Benchmark for C2H7BF4N4O (P21/c)

Volume. Experiment gives 9.11 Å³/atom (120 K, diffraction). Calculations give 8.66 Å³/atom with r2SCAN+rVV10.